[rVV10] C12H4Cl4S4 [P21/c, No. 14], at 1 GPa: volume = 13.8 Å³ per atom [experiment: C12H4Cl4S4 (P21/c) at ambient pressure: volume = 14.94 Å³/atom (123 K, diffraction)]
[TPSS] LuRhH6 [R-3m]: formation energy = -0.30 eV per atom
[DFT (r2SCAN)] Ru3Si4 [C2/m]: formation energy = -0.35 eV per atom
[DFT (LDA)] NbMo6 [R-3m, No. 166]: density of states within about 0.2 eV of the Fermi level = 0.532 states/eV per atom
[DFT (r2SCAN)] Sr2Ni3 [P-3m1, No. 164]: bulk modulus = 41 GPa
[DFT (PBEsol)] TaPd [P4/nmm, No. 129], +3% equibiaxial strain in (001): volume = 16.6 Å³ per atom
[BEEF-vdW] NbTe3 [Cmcm, No. 63]: density of states within about 0.2 eV of the Fermi level = 0.480 states/eV per atom
[PET-OMat-S (machine-learned potential)] Ru4CoPt3Al8 [I4/mmm, No. 139]: elastic constant C44 = 112.9 GPa, Poisson's ratio (Hill average) = 0.266, longitudinal speed of sound in a polycrystal = 5.859 km/s, transverse speed of sound in a polycrystal = 3.310 km/s, elastic Debye temperature = 459.4 K